Computed values

compound & space group & case & theory & volume [Å³/atom] & lab value \\
\hline
diamond-cubic Ge & - & pressurized to 8 GPa & rSCAN & 20.9 & Ge (Fd-3m) at ambient pressure: volume 22.63 Å³/atom (298 K, diffraction) \\
famatinite Cu3SbS4 & I-42m & +1% biaxial strain in the (001) plane & PBEsol & 19.1 & unstrained Cu3SbS4 (I-42m): volume 19.49 Å³/atom (diffraction) \\
ordered Mg$_{0.5}$Zn$_{0.5}$O & P3m1 & - & PBE & 12.3 & - \\
AlN & F$\bar{4}$3m & ε_[111] = +1.6%, uniaxial & PBEsol & 10.6 & unstrained AlN (P63mc): volume 10.43 Å³/atom (diffraction) \\